First-principles data

PBE+D3 gives a freestanding sheet of SnMgI6 an ionization energy of 6.40 eV.
rSCAN gives a freestanding sheet of NiSO (R3m) (2 layers) a calculated bandgap of 0.00 eV.
PBEsol gives Ga-I a volume of 19.4 Å³/atom. When it is measured, the volume is 19.59 Å³/atom (diffraction).
PBEsol gives the (010) surface of TiO2 (Pnma) (7.5 Å film) a calculated direct gap Eg,dir of 3.365 eV. When bulk TiO2 (anatase, I41/amd) is measured, the smallest direct gap is 3.5 eV.